With r2SCAN+DMFT at 600 K, we obtain for MgIrO4 (space group P2/c) (double counting: following, bands: r2scan, kelvin: 600) (remark: with mostly assumed scattering) a paramagnet's electronic thermal conductivity at 600 K by DMFT of 7.2 W/(m K).

With G₀W₀@r2SCAN, we obtain for Y2Ni3Rh (space group R-3m) a lifetime of electrons at 2 eV by G0W0 of 6.8 fs, an inelastic mean free path of electrons at 2 eV by G0W0 of 1.6 nm, an inelastic mean free path of electrons at 5 eV by G0W0 of 0.7 nm, a lifetime of holes at 2 eV by G0W0 of 2.8 fs and an inelastic mean free path of holes at 2 eV by G0W0 of 0.5 nm.

Calculations on MnIr8 (space group I4/mmm) with DFT (r2SCAN) yield a density of 20.88 g/cm³, an energy above competing phases of 25 meV/atom, a cohesive energy of 6.77 eV/atom and a states at Fermi level of 0.72 per eV per atom.

With DFT (r2SCAN), we obtain for Li2ThN2 (space group P-3m1) a volume of 13.0 Å³/atom. Experimentally, Li2ThN2 (P-3) has a volume of 13.11 Å³/atom (diffraction).

With HSE06, on the structure from r2SCAN, we obtain for gamma-Mg2GeO4 an electronic permittivity in HSE06 of 3.10.

With Boltzmann equation in r2SCAN, with O's mass set to 4, we obtain for beta-Ga2O3 (space group C2/m) (temperature: 300, mass of: O, mass: 4.0) a mean lattice thermal conductivity at 300 K by the Boltzmann equation in r2SCAN, with one element's mass changed of 29.76 W/(m K), a lattice thermal conductivity in its best direction at 300 K by the Boltzmann equation in r2SCAN, with one element's mass changed of 38.21 W/(m K), a lattice thermal conductivity in its worst direction at 300 K by the Boltzmann equation in r2SCAN, with one element's mass changed of 22.32 W/(m K), a ratio of the best direction's lattice thermal conductivity to the worst's at 300 K by the Boltzmann equation in r2SCAN, with one element's mass changed of 1.71, a mean lattice thermal conductivity with one isotope of each element at 300 K by the Boltzmann equation in r2SCAN, with one element's mass changed of 30.60 W/(m K) and a mean width of the phonons, as a share of their frequency, at 300 K by the Boltzmann equation in r2SCAN, with one element's mass changed of 0.91 %.

With hybrid DFT (HSE06), we obtain for MgTa2O6 (space group Pbcn) a lattice thermal conductivity along a at 300 K by the Boltzmann equation in HSE06 of 5.28 W/(m K), a lattice thermal conductivity along b at 300 K by the Boltzmann equation in HSE06 of 3.51 W/(m K), a lattice thermal conductivity along c at 300 K by the Boltzmann equation in HSE06 of 5.74 W/(m K), a free path beyond which half of the heat is carried at 300 K by the Boltzmann equation in HSE06 of 35.1 nm, a mean lattice thermal conductivity with one isotope of each element at 300 K by the Boltzmann equation in HSE06 of 4.87 W/(m K) and a share of the heat-carrying phonons' scattering that is by four-phonon collisions at 300 K by the Boltzmann equation in HSE06 of 6.5 %.

Calculations on ZrCu4Ag (space group F-43m) (gap: HSE06, wavelength: 248, period: 100, width: 30, height: 150) with Meep, on PBEsol yield a wire-grid extinction ratio at 248 nm of 29.0 dB and a wire-grid transmittance at 248 nm of 46 %.